Simulation summary

the filling of voids (a learned potential's choice of filling) predicts that InPdLa in P-62m, no. 189 (element: H) has a hydrogen uptake in atoms per formula unit of 0.67. r2SCAN predicts that MgB4 in Imma, no. 74 has a calculated density of 2.64 g/cm3, a decomposition energy ΔE_d (compound minus competing phases) of 359 meV/atom, a cohesive energy of 5.11 eV/atom and a total density of states (TDOS) at E_F of 0.17 per eV per atom. In the lab, MgB4 (Pnma) shows a density of 2.495 g/cm³ (pycnometry). r2SCAN gives Ba3FeSbO7 in I4mm a r2SCAN saturation magnetization μ_0M_s of 0.00 T. PBE predicts that Ga5Ni4 in C2/m, no. 12 has a calculated band gap of 0.00 eV. r2SCAN predicts that HgTl2GeS4 in Pmn2_1, no. 31 has an energy released on O2 uptake of 4.02 eV per molecule and a first-step O2 uptake by mass of 11.8 %. r2SCAN predicts that Mg2SeS in R-3m, no. 166 has a V/N of 19.0 Å³/atom. HSE06 with spin-orbit coupling gives ZnLu2Se4 in Fd-3m, no. 227 a calculated band gap of 0.88 eV. PBE predicts that Na2O2 in Cmce, no. 64 has a decomposition energy ΔE_d (compound minus competing phases) of 8 meV/atom. r2SCAN predicts that MnPdO2 in C2/m has a V/N of 11.4 Å³/atom. r2SCAN gives CuCaSb in P6_3/mmc, no. 194 a V/N of 23.4 Å³/atom. In experiments on it, the volume is 23.29 Å³/atom (diffraction). r2SCAN predicts that Ni2YSi2 in I4/mmm, no. 139 has a modulus of rigidity of 78 GPa and a Young's modulus of 199 GPa. r2SCAN+U gives Ni(ClO2)2Cl2 in C2/m a calculated density of 2.54 g/cm3 and a decomposition energy ΔE_d (compound minus competing phases) of 101 meV/atom. r2SCAN predicts that FeAgS2 in P1, no. 1 has a largest atomic magnetic moment of 3.48 μ_B, a magnetization of 0.14 T and a lowest energy among non-FM spin configurations, referenced to FM of -361 meV per magnetic atom. r2SCAN+U predicts that CrAlMgO4 in P4_122, no. 91 has a calculated density of 4.01 g/cm3 and a decomposition energy ΔE_d (compound minus competing phases) of -3 meV/atom. the RPA on formation and cohesion (on PBEsol's orbitals) predicts that L21 AlTiCu2 (remark: from hcp Ti) has an energy of formation from the elements within the RPA of -0.32 eV/atom. r2SCAN gives IrRhNb in Pnma, no. 62 (NM calculation) a V/N of 15.2 Å³/atom.